Computed values

When RuPtNi4Si6 (Pmm2) is calculated with GGA-PBEsol, the calculated band gap is 0.0 eV. We ran r²SCAN+rVV10+SOC on MgIr2Al2 (Pmmn) and found that its calculated band gap is 0.0 eV. When YNbIr2Sb2 (Pmn21) is calculated with BLYP, the calculated band gap is 0.6 eV. We ran r²SCAN on Cu2Au2In3Sn (Pmm2) and found that its calculated band gap is 0.0 eV. We ran r²SCAN on HfWCSi (R3m) and found that its calculated band gap is 0.0 eV. We ran r²SCAN+SOC on LuScMn4C4 (F222) (+3.6% biaxial strain in the (001) plane) and found that its calculated band gap is 0.0 eV. We ran TASK on SeO3 (P-42_1c) (at 4 GPa) and found that its calculated band gap is 3.7 eV. When InB2N3 (P6_3/m) is calculated with vdW-DF2 (remark: doubtful: it relaxed to a cell whose proportions differ from the given one's by over 8%), the calculated band gap is 2.5 eV. When BaBi4O6Br2 (I4/mmm) is calculated with HSE06+D3(BJ) (remark: doubtful), the calculated band gap is 0.5 eV. We ran PBEsol+D3(BJ) on Ag2SnCl6 (R-3) (-3% biaxial strain in the (0001) plane) and found that its calculated band gap is 1.7 eV. We ran HSE12s on KNa2AsO4 (I222) (on the lattice of KAg2AsO4) and found that its calculated band gap is 5.6 eV. We ran mBEEF on Mo2Co3Si4 (Imm2) (+3.6% biaxial strain in the (001) plane, other dimensions held) and found that its calculated band gap is 0.0 eV. We ran TASK on Ba3Be3As2PH3 (R3) (+2.4% biaxial strain in the (10-10) plane) and found that its calculated band gap is 2.4 eV. When Pb4P5N3 (R3) is calculated with GGA-PBEsol, the calculated band gap is 0.0 eV. When CsCl-type SrTe (at 2 GPa) is calculated with M06-SX, the calculated band gap is 1.0 eV. Experimentally, SrTe (Fm-3m) at ambient pressure has a smallest direct gap of 3.6 eV (optical spectroscopy). When SnSiN2 (Ima2) (at 10 GPa) is calculated with AM05, the calculated band gap is 0.3 eV. We ran LDA on BeHg3S4 (P-43m) and found that its calculated band gap is 0.3 eV. We ran GGA-PBEsol on CuAl3As2S2 (P-4m2) (on the lattice of CuAl3As2Se2) and found that its calculated band gap is 0.7 eV. When CO2 (P4_2/mnm) is calculated with HSE06+D3, the calculated band gap is 8.3 eV. When In3Ga2P4As (I-4m2) (at 1.5 GPa) is calculated with B1WC, the calculated band gap is 1.5 eV. When C7H8S (P2_1) is calculated with SCC-DFTB+LJ (tight binding), the calculated band gap is 4.3 eV. When Mn2Ga2S5 (P63/mmc) is calculated with HSE (remark: not the ground state), the calculated band gap is 1.1 eV. Measurements on Mn2Ga2S5 (P-3m1) find a band gap of 1.58 eV (powder, diffuse reflectance). We ran HSE on Fe7Co2 (P-3m1) (+1.5% biaxial strain in the (0001) plane) and found that its calculated band gap is 0.0 eV. We ran HSEsol on CsKSn2As2 (P3m1) and found that its calculated band gap is 0.6 eV. When SnHf2SSe5 (Cm) is calculated with HSE06+D3(BJ), the calculated band gap is 1.1 eV. We ran WC on FeCo7 (Fm-3m) and found that its calculated band gap is 0.0 eV. When MnFe3Co (I4mm) is calculated with TASK, the calculated band gap is 0.0 eV. We ran r²SCAN+D3(BJ) on LaInCl6 (C2/c) (on the lattice of YInCl6) and found that its calculated band gap is 4.1 eV. We ran HSE on BaMoPO6 (P312) and found that its calculated band gap is 2.3 eV. We ran HSE on Sn2H2Cl4 (P2_1/c) (at 1 GPa) and found that its calculated band gap is 4.3 eV. When Fe2Ni (Immm) (+2% biaxial strain in the (010) plane) is calculated with AM05, the calculated band gap is 0.0 eV. When Au7Ni2 (P-31m) (-1.5% uniaxial strain along [1-100]) is calculated with HSEsol+SOC, the calculated band gap is 0.0 eV.